Computed values

## Bi$_2$PoTeS (P2$_1$/m, monoclinic)
r2SCAN with spin-orbit coupling results
r2SCAN+SOC band gap: 0.00 eV

## KBaRuF$_6$ (I-4, tetragonal)
r²SCAN results
mass per unit volume: 4.65 g cm⁻³
E$_{hull}$ (compound itself excluded from the hull): 58 meV atom⁻¹
cohesive energy (E$_{coh}$): 4.54 eV atom⁻¹

## Cd$_2$Sc$_2$O$_5$ (Pbam, orthorhombic)
r2SCAN+rVV10 results
cell volume per atom: 12.1 Å³/atom

## GaAl$_2$MoTe$_6$ (P2/c, monoclinic)
r2SCAN+rVV10 results
formation energy from the elements: -0.26 eV atom⁻¹

## Al$_2$WMoO$_4$Cl$_8$ (C2/m, monoclinic)
r2SCAN+U+rVV10 results
net magnetization: 0.00 μ_B/atom

## RbBaHgSb (P4/nmm, tetragonal)
r²SCAN results
compression modulus: 18 GPa

## PdB (P-3, trigonal)
r²SCAN results
mass per unit volume: 8.59 g cm⁻³
E$_{hull}$ (compound itself excluded from the hull): 184 meV atom⁻¹
cohesive energy (E$_{coh}$): 5.17 eV atom⁻¹
DOS at the Fermi level: 0.23 per eV per atom

## Cu2GeTeSe2 (Imm2), (112) surface
r²SCAN results
surface energy per unit area: 0.40 J/m^2

## Cr$_2$InAs$_3$ (P3m1, trigonal)
r2SCAN+rVV10 results
formation energy from the elements: -0.29 eV atom⁻¹

## BeSc$_3$C$_2$F$_3$ (P6$_3$mc, hexagonal)
r²SCAN results
cell volume per atom: 11.6 Å³/atom

## KBiS (P-3m1)
HSE06 with spin-orbit coupling results
theoretical bandgap: 0.66 eV

## ZnGa$_2$S$_4$ (Imma, orthorhombic)
HSE06 results
theoretical bandgap: 1.43 eV

## ScCo$_2$Pt (Pmmn, orthorhombic)
r²SCAN results
cell volume per atom: 14.8 Å³/atom

## Ni3Fe5AlCr3O15N (Cm)
r²SCAN results
mass per unit volume: 5.25 g cm⁻³
E$_{hull}$ (compound itself excluded from the hull): 32 meV atom⁻¹
cohesive energy (E$_{coh}$): 5.34 eV atom⁻¹

## ZnPdScF$_7$ (P2$_1$2$_1$2, orthorhombic)
r²SCAN results
cell volume per atom: 13.0 Å³/atom

## CrOsO$_4$ (Pnc2, orthorhombic)
r²SCAN results
elastic shear modulus: 117 GPa
Young's modulus: 301 GPa

## Zn5N3 (P-3m1)
r²SCAN results
mass per unit volume: 5.83 g cm⁻³
E$_{hull}$ (compound itself excluded from the hull): 34 meV atom⁻¹
cohesive energy (E$_{coh}$): 2.71 eV atom⁻¹
DOS at the Fermi level: 0.15 per eV per atom

## NiZrSe5 (Pmn21)
r2SCAN+rVV10 results
cell volume per atom: 21.5 Å³/atom

## Ti$_4$ON$_4$ (Cm, monoclinic)
r²SCAN results
compression modulus: 241 GPa

## BaRh$_2$Ge$_2$As$_4$ (C2/m, monoclinic)
the learned potential PET-MAD, at its own relaxed structure and not DFT's results
MLIP-relaxed volume: 22.65 Å³/atom
MLIP formation energy (MLIP-relaxed structures): -0.364 eV atom⁻¹
formation energy with respect to competing phases, with relaxations and energies from the same ML interatomic potential: 295 meV atom⁻¹

## SrInRuO5 (Fmmm)
r²SCAN results
mass per unit volume: 4.93 g cm⁻³
E$_{hull}$ (compound itself excluded from the hull): 224 meV atom⁻¹
cohesive energy (E$_{coh}$): 4.80 eV atom⁻¹

## LaMg$_2$GaO$_5$ (I4/mcm, tetragonal)
r²SCAN results
theoretical bandgap: 2.88 eV

## SrMnWO$_6$ (P-31c, trigonal)
r2SCAN+U results
cell volume per atom: 13.3 Å³/atom

## SrYO(BO$_3$) (Amm2, orthorhombic)
r²SCAN results
cell volume per atom: 13.6 Å³/atom

## IrVO$_3$ (Pm, monoclinic)
r2SCAN+U results
cell volume per atom: 10.7 Å³/atom

## Ba3Mo2As4 (Cm)
r²SCAN results
formation energy from the elements: -0.88 eV atom⁻¹

## In$_3$C$_2$F (Pnma, orthorhombic)
r²SCAN results
formation energy from the elements: -0.03 eV atom⁻¹

## Sc$_3$InSe$_4$ (C2/m, monoclinic)
r2SCAN+rVV10 results
cell volume per atom: 23.2 Å³/atom

## ZrSi$_6$ (R-3m, rhombohedral)
r²SCAN results
mass per unit volume: 3.21 g cm⁻³
E$_{hull}$ (compound itself excluded from the hull): 183 meV atom⁻¹
cohesive energy (E$_{coh}$): 4.91 eV atom⁻¹
DOS at the Fermi level: 0.19 per eV per atom

## SrPbAc2Ni2Ru2O12 (P-1)
HSE06 results
theoretical bandgap: 2.21 eV

## FeInIrS$_5$ (C2/m, monoclinic)
HSE06+D3 results
theoretical bandgap: 2.08 eV

## CsFeBP$_3$O$_{11}$ (Pnma, orthorhombic)
r2SCAN+U results
cell volume per atom: 13.8 Å³/atom
experiment: volume 13.38 Å³/atom (293 K, diffraction)